r²SCAN+U predicts that CuCoFeF6 (P42nm) has a volume of 12 Å³ per atom.
r²SCAN+rVV10 predicts that BaLa5S6 (C2/m) has a volume of 26 Å³ per atom.
DFT-r2SCAN predicts that Al2Cu3Pt4 (P-3m1) has a volume of 14 Å³ per atom.
Experiment gives FHg2O3P (Ibam) a volume of 17.48 Å³/atom (298 K, diffraction). DFT-r2SCAN predicts that FHg2O3P (Ibam) has a volume of 18 Å³ per atom.
DFT-r2SCAN gives Ni2Y5 (C2/c) a volume of 26 Å³ per atom.
DFT-r2SCAN gives Ni5RhSc6 (Cmmm) a volume of 16 Å³ per atom.
DFT-r2SCAN predicts that CaCuO6Se2 (C2/c) has a volume of 14 Å³ per atom.
DFT-r2SCAN predicts that Mn2Rh3Ti (Cmmm) has a volume of 14 Å³ per atom.